{"compound": "ZrSc11Fe2Cu10O25N", "space_group": "Pm, No. 6", "method": "r2SCAN+U", "volume [Å³ per atom]": 12.6}
{"compound": "Ni2Y2O5", "space_group": "P21/c, No. 14", "method": "r2SCAN+U", "volume [Å³ per atom]": 12.0}
{"compound": "Pa2InS6", "space_group": "P-3, No. 147", "method": "r2SCAN+rVV10", "volume [Å³ per atom]": 20.4}
{"compound": "Fe3Zn3Ge4", "space_group": "Im-3m", "method": "r2SCAN", "volume [Å³ per atom]": 15.5}
{"compound": "hexagonal moly disilicide", "method": "r2SCAN", "volume [Å³ per atom]": 13.3, "measured": "MoSi2 (I4/mmm): volume = 13.42 Å³/atom (diffraction)"}
{"compound": "PbZnCs2", "space_group": "Cmcm, No. 63", "method": "r2SCAN", "volume [Å³ per atom]": 45.3}
{"compound": "FeB2 (iron diboride)", "space_group": "P21/m, No. 11", "method": "r2SCAN", "volume [Å³ per atom]": 7.5, "measured": "FeB2 (P6/mmm): volume = 8.12 Å³/atom (diffraction)"}
{"compound": "PdCo6Mg4As6", "space_group": "Im-3m, No. 229", "method": "r2SCAN+rVV10", "volume [Å³ per atom]": 14.1}
{"compound": "AlZnMn2", "space_group": "I4/mmm, No. 139", "method": "r2SCAN", "volume [Å³ per atom]": 13.6}
{"compound": "Ni3Ca6NaO12", "space_group": "C2, No. 5", "method": "r2SCANh", "volume [Å³ per atom]": 11.3}
{"compound": "Bi2CaSiO6", "space_group": "Pnma, No. 62", "method": "r2SCAN", "volume [Å³ per atom]": 15.0}
{"compound": "AuMnGe", "space_group": "F-43m, No. 216", "method": "r2SCAN", "volume [Å³ per atom]": 19.0}